First-principles data

[DFT-PBE] Ca2ZrMnBi4 in P-4m2 (remark: doubtful: it includes the strain energy of another functional's geometry): ΔE_f = -0.37 eV atom⁻¹
[WC] PtZrSnSe6, sheet: valence band maximum below the vacuum level = 5.67 eV
[revPBE] BaFe2PbO6 in P4/mmm: D(E) averaged from about 0.2 eV below to about 0.2 eV above E_F = 0.228 states/eV per atom, degree of spin polarisation around E_F = -16.63 %, maximum local spin moment = 2.896 Bohr magnetons
[GW (G0W0@PBEsol)] ordered Ge0.5Si0.5O2 in Cmmm, +0.5% biaxial strain in the (100) plane: theoretical lowest direct band-gap energy E_dir = 4.911 eV
[DFT-PBE] SrSnO3 in P4/mbm, +0.8% biaxial strain in the (001) plane: a-axis lattice constant = 5.791 Å, lattice parameter c = 4.158 Å, ρ = 6.058 g/cm^3, mean nearest-neighbour distance = 2.195 Å, shortest Sr–neighbor distance in the first coordination shell = 2.635 Å, longest Sr–neighbour distance in the first coordination sphere = 2.895 Å [measured: unstrained SrSnO3 (orthorhombic, Pnma): density = 6.56 g/cm³ (powder, X-ray density)]
[non-SCC DFTB (tight binding)] 4H-SiC in P63mc, +1.2% biaxial strain in the (0001) plane: atomic volume = 10.8 Å³/atom [measured: unstrained SiC (24-layer polytype, R3m): volume = 10.37 Å³/atom (diffraction)]
[PET-OMat-S (machine-learned potential)] ordered Ge0.8Si0.2 in C2/m, -1.6% biaxial strain in the (100) plane: strain energy = 5.504 meV atom⁻¹, average in-plane normal stress (+ tensile, − compressive) = -2.421 GPa
[DFT-PBE] ordered In0.5Al0.5N in P3m1: atomic volume = 13.3 Å³/atom